r2SCAN predicts that YRu4Sn6 in I-42m has a theoretical E_gap of 0.00 eV.
PBEsol predicts that Ru4AuGa5 in P4/mmm has an atomic volume of 13.9 Å^3/atom.
MACE-MPA-0 (machine-learned potential) predicts that rock salt cadmium selenide (under uniaxial strain of -0.75% in the [001] direction) has an atomic volume of 23.6 Å^3/atom. Experiment gives unstrained CdSe (P63mc) a volume of 28.05 Å³/atom (diffraction).
GAM gives HgCd3S4 in R3m a reciprocal of the direction-averaged inverse hole effective mass of 0.300 m_0.
r²SCAN+D3(BJ) predicts that Hg3GeO4 in P1 ((100) plane strained biaxially by -0.75%) has an average electron effective mass of 0.57 m_0.
HSE06 gives Y4CoCuS2 in Amm2 a theoretical E_gap of 0.00 eV.
MN15-L gives SnS2 (tin disulfide) in Fd-3m an average electron effective mass of 0.41 m_0.
HSE06 gives SnSi3O8 in Cmmm a theoretical Eg^dir of 5.359 eV.
LDA (VWN) gives Sr2PdH4 in I4/mmm (same cell size and shape as Ca2PdH4) a theoretical Eg^dir of 1.256 eV.
r²SCAN+D3(BJ) gives CFN in Imm2 (remark: doubtful) a lattice parameter b of 4.315 Å.
PBEsol gives MnFe6Ge6 in P6/mmm (under uniaxial strain of +1% in the [11-20] direction) a magnetic moment of 0.93 μB per atom.
MN12-SX predicts that VNbO5 in P4/nmm (uniaxially strained by +1.5% along [100], zero transverse strain) has a theoretical Eg^dir of 3.053 eV.
AM05 predicts that Mn3Fe2IrSi6 in C2/m has a near-Fermi-level density of states (DOS, window half-width ≈ 0.4 eV) of 0.615 states/eV per atom.
HISS gives Lu2Ni2O7 in Fd-3m a theoretical Eg^dir of 2.411 eV, a reciprocal of the direction-averaged inverse hole effective mass of 0.686 m_0, a G_VRH of 145.6 GPa, a polycrystalline Young's modulus (Hill) of 363.9 GPa, a C11 of 419.9 GPa and a C12 of 153.4 GPa.
PET-OMat-S (machine-learned potential) gives NaIn2GaI4 in P2/m an atomic volume of 39.8 Å^3/atom.
evGW0@r²SCAN gives ordered MgGa0.5Al1.5O4 in R3m ((10-10) plane strained biaxially by +1.2%) a theoretical Eg^dir of 6.577 eV.
PBEsol gives ordered Pb2ZnSe2.5Te0.5 in P3m1 a formation enthalpy of -0.36 eV atom⁻¹.
rSCAN gives Mg2SnO3 in P2/m (remark: doubtful: it includes the strain energy of another functional's geometry) a formation enthalpy of -2.05 eV atom⁻¹.
PBEsol gives RuAg3Cu4 in P2/m a Debye temperature from elastic constants of 326.8 K.
r2SCAN predicts that CoPt2Pd5 in I4/mmm (spins alternating (101) planes) has a magnetic moment of 0.00 μB per atom.
r2SCAN predicts that Pb4SnSe3Te2 in R3m (+1.5% biaxial strain in the (11-20) plane) (remark: doubtful: the cells may differ in a second way, such as a distortion that only some of them made, so their differences needn't come from the stated change) has a theoretical E_gap of 0.72 eV.
SevenNet-l3i5 (machine-learned potential) predicts that CuTa2O6 (copper(II) tantalate) in Cmmm has a softest optical mode frequency at q = 0 (negative if unstable) of 41.81 cm^-1.
r2SCAN gives Na2AgTl3S6 in C2/m ((001) plane strained biaxially by +0.75%) an atomic volume of 21.9 Å^3/atom.
PBEsol predicts that Y5Mo2O12 in C2/m has an atomic volume of 12.9 Å^3/atom. As measured, Y5Mo2O12 (C2/m) has a volume of 13.10 Å³/atom (diffraction).
WC gives MgCdCu3Sn in P63mc an atomic volume of 15.9 Å^3/atom.
r2SCAN predicts that Mg3CdZn3O7 in R3m ((0001) plane strained biaxially by -1.2%) has an average electron effective mass of 0.33 m_0.
LDA gives NbAu in P4/mmm ((001) plane strained biaxially by +2%) a theoretical E_gap of 0.00 eV.
r²SCAN+SOC gives Ba2OsP2 in I4/mmm a near-Fermi-level density of states (DOS, window half-width ≈ 0.2 eV) of 0.451 states/eV per atom, a maximum spin magnetic moment on a single atom of 0.418 μ_B and a largest orbital moment magnitude on any atom of 0.217 μ_B.
HSE06 predicts that cubic ZrO2 in Fm-3m has an atomic volume of 10.9 Å^3/atom. As measured, it has a volume of 10.99 Å³/atom (diffraction).
LDA predicts that TaMnCo2 in P4/mmm (120° spin spiral) has a magnetic moment of 0.00 μB per atom.
DD-RSH-CAM gives C8H8BrNSe2 in P21 a theoretical Eg^dir of 3.329 eV.
revTPSS predicts that Pb3CdS4 in P4/mmm has a theoretical E_gap of 0.24 eV.